| Crystal | Space group | Case | Theory | Remark | Result | measured |
|---|---|---|---|---|---|---|
| bismuthinite (Bi2S3) | Pnma | - | r2SCAN | - | enthalpy of formation -0.4 eV atom⁻¹ | formation enthalpy = -143.1 kJ/mol (orthorhombic, 298 K) |
| magnesium silicide (Mg<sub>2</sub>Si) | Fm-3m, #225 | - | r²SCAN+D4 | - | longitudinal acoustic velocity (v<sub>L</sub>) 7.99 km s⁻¹; speed of sound (shear) 5.08 km s⁻¹; θ<sub>D</sub> 603 K | Debye temperature = 398 K |
| Ti2InC | P63/mmc | - | HSE06 | - | enthalpy of formation -0.8 eV atom⁻¹ | - |
| lithium aluminum oxide (LiAlO<sub>2</sub>) | P4<sub>1</sub>2<sub>1</sub>2, #92 | - | HSE06 | - | θ<sub>D</sub> 701 K | LiAlO2 (phase not stated): Debye temperature = 676 K (calorimetric, low-temperature heat capacity) |
| S1 Se1 Zr1 | P3m1, #156 | - | MS2 | - | enthalpy of formation -1.6 eV atom⁻¹ | - |
| forsterite (Mg<sub>2</sub>SiO<sub>4</sub>) | - | - | HSEsol | - | enthalpy of formation -3.0 eV atom⁻¹ | formation enthalpy = -2178 kJ/mol (forsterite, 298 K) |
| Li2SO4·H2O | P21 | on the r2SCAN structure | r²SCAN with independent particles and HSE06's gap, where absorption reaches 1 per μm | - | calculated opt. band gap 8.71 eV | - |
| alpha-MnAs | P63/mmc | - | LDA | - | V/N 14 Å³/atom | MnAs (Pnma): volume = 16.73 Å³/atom (diffraction) |
| K2NiF4-type Sr<sub>2</sub>RuO<sub>4</sub> | - | - | PBE+D3 | - | unit cell dimension a 3.854 angstrom; c lattice constant 12.785 angstrom | a = 3.863, c = 12.718 Å (5 K, neutron powder diffraction) |
| rhombohedral Sb | - | - | r²SCAN+D3 | - | bulk modulus B<sub>0</sub> 40 GPa | bulk modulus = 38.3 GPa (measurement temperature between 1 and 300 K) |
| KY(TeO3)2 | Pnma | - | HSEsol | - | unit cell dimension a 13.435 angstrom; b-axis lattice constant 5.970 angstrom; c lattice constant 8.517 angstrom | a = 13.563, b = 5.991, c = 8.56 Å (298 K, diffraction, on the paper's own axes) |
| orthorhombic Cr<sub>7</sub>C<sub>3</sub> | - | - | HSEsol | - | calculated bandgap energy 0.0 eV | Cr7C3 (hexagonal, P63mc): band gap = 0 eV (metallic, no gap) |
| Bi12 Ge1 O20 | I23, #197 | - | vdW-DF3-opt2 | - | C<sub>33</sub> 125 GPa; C<sub>44</sub> 26.6 GPa; C<sub>66</sub> 26.6 GPa | C44 = 25.52 GPa (single crystal, 300 K) |
| stibnite Sb2S3 | Pnma | - | r²SCAN0 | the highest polar mode's | TO phonon frequency at Γ 372 cm^-1 | - |
| skutterudite IrSb<sub>3</sub> | - | - | rev-vdW-DF2 | - | unit cell dimension a 9.359 angstrom | a = 9.253 Å |
| barium aluminum selenide (BaAl<sub>4</sub>Se<sub>7</sub>) | Pc, #7 | - | optB86b-vdW | - | unit cell dimension a 7.666 angstrom; b-axis lattice constant 6.535 angstrom; c lattice constant 14.709 angstrom; lattice parameter β 121.22 degrees | - |
| intermetallic TmPt<sub>2</sub> | Fd-3m, #227 | - | revPBE+D3 | 4f moments left out | total magnetic moment per atom 0.0 Bohr magnetons per atom | - |
| K2Mn(SO4)2·2H2O | P-1 | - | LAK | in its own antiferromagnetic order | total magnetic moment per atom 0.0 Bohr magnetons per atom | - |
| C4 Cd1 K2 N4 | Fd-3m, #227 | - | BEEF-vdW | - | V/N 26 Å³/atom | volume = 24.06 Å³/atom (diffraction) |
| monoclinic ZnWO<sub>4</sub> | - | - | revPBE | - | unit cell dimension a 4.786 angstrom; b-axis lattice constant 5.948 angstrom; c lattice constant 4.962 angstrom; lattice parameter β 91.70 degrees | a = 4.68, b = 5.712, c = 4.933 Å (wolframite, powder x-ray diffraction, on the paper's own axes) |
| titanium sulfide (TiS<sub>3</sub>) | P2<sub>1</sub>/m, #11 | - | HSEsol | - | calculated lowest direct bandgap 0.99 eV | band gap = 1.3 eV |
| B4 Be4 Na2 O11 | P1, #1 | - | BLYP | - | unit cell dimension a 8.943 angstrom; b-axis lattice constant 13.026 angstrom; c lattice constant 15.450 angstrom; unit cell angle ∠(b, c) 89.98 degrees; lattice parameter β 89.97 degrees; lattice angle γ 69.87 degrees | - |
| sodium aluminum fluoride (Na<sub>3</sub>AlF<sub>6</sub>) | P2<sub>1</sub>/c, #14 | - | revPBE | - | electronic part of the relative permittivity (ε<sub>el</sub>) 1.84 | - |
| cubic perovskite KMgF<sub>3</sub> | - | - | HSE06 | - | V/N 13 Å³/atom | volume = 12.70 Å³/atom (diffraction) |
| colquiriite LiCaAlF<sub>6</sub> | - | - | PBE+D3 | - | C<sub>33</sub> 106 GPa; C<sub>44</sub> 49.8 GPa; C<sub>66</sub> 37.2 GPa | - |
| SiP2O7 | Pa-3 | - | HSE06 | - | calculated bandgap energy 8.0 eV | - |
| Heusler Mn<sub>2</sub>VAl | - | - | vdW-DF-cx | - | spin contribution to the Mn magnetic moment 1.32 Bohr magnetons; spin contribution to the V magnetic moment 0.65 Bohr magnetons | ordered moment = 1.5 μB (L21, for Mn, 298 K, neutron powder diffraction), ordered moment = 0.9 μB (for V, by neutron diffraction) |
| monoclinic CrS | - | - | LAK | - | spin contribution to the Cr magnetic moment 3.40 Bohr magnetons | ordered moment = 3.4 μB (for Cr, 77 K) |
| intermetallic HfAu<sub>2</sub> | I4/mmm, #139 | - | B3LYP | - | unit cell dimension a 3.625 angstrom; c lattice constant 8.785 angstrom | a = 3.52 Å (MoSi2 type) |
| Rb2ZrF6 | P-3m1 | - | PBEsol | - | top Γ-point phonon frequency ν<sub>max</sub> with the long-range dipole-dipole (LO-TO) correction 573 cm^-1 | - |
| As2 Cu1 O4 | P4<sub>2</sub>/mbc, #135 | - | r²SCAN+D3 | - | unit cell dimension a 8.568 angstrom; c lattice constant 5.528 angstrom | a = 8.59, c = 5.57 Å (trippkeite, single crystal, X-ray diffraction) |
| gadolinium scandium sulfide (GdScS<sub>3</sub>) | Pnma, #62 | - | PBE0 | - | spin contribution to the Gd magnetic moment 6.99 Bohr magnetons | - |